Computed values

| crystal | space group | system | functional | remark | total (electronic + ionic) dielectric constant | measured |
|---|---|---|---|---|---|---|
| Na2PdC2 | P-3m1 | -2% biaxial strain in the (0001) plane | PBEsol | doubtful | 12.0 | - |
| tetragonal Na<sub>3</sub>PaF<sub>8</sub> | No. 139 | +2.4% uniaxial strain along [001], other dimensions held | r2SCAN | - | 6.5 | - |
| trigonal KAuSeO<sub>6</sub> | No. 149 | - | PBE | - | 8.5 | - |
| RbCdScN2 | P-4m2 | on the lattice of RbMgScN2 | PBE | - | 13.0 | - |
| ilmenite-type ZnSiO3 | R-3 | - | PBEsol | - | 13.2 | - |
| cubic Li<sub>2</sub>NaAs | No. 225 | - | PBE | - | 17.4 | - |
| cubic AlN | No. 216 | - | PBE | - | 8.6 | AlN (F-43m): static permittivity = 8.07 (film, from the ellipsometric dielectric function) |
| trigonal MgZn<sub>3</sub>O<sub>4</sub> | No. 156 | +1% biaxial strain in the (0001) plane | PBE | doubtful | 9.4 | - |
| orthorhombic SrZrO<sub>3</sub> | No. 62 | - | PBEsol | - | 36.2 | static permittivity = 30 (perovskite, ceramic) |
| orthorhombic HInO<sub>2</sub> | No. 31 | - | PBE | - | 11.6 | - |
| tetragonal LaCuOSe | No. 129 | -2.4% biaxial strain in the (001) plane, other dimensions held | PBEsol | - | 17.9 | - |
| cubic GaN | - | - | PBE | - | 11.0 | static permittivity = 9.3 (zincblende) |
| fluorite SiO<sub>2</sub> | - | - | PBE | doubtful | 43.4 | SiO2 (amorphous, silica glass): static permittivity = 3.8 (298 K) |
| 1T-SnSe<sub>2</sub> | - | - | PBE+D3(BJ) | doubtful | 22.0 | static permittivity = 10 (along c, infrared reflectivity) |
| trigonal Mg<sub>2</sub>ZnO<sub>3</sub> | No. 164 | +1% biaxial strain in the (0001) plane | PBEsol | - | 8.9 | - |
| orthorhombic SnSiO<sub>4</sub> | No. 65 | - | PBE | - | 14.0 | - |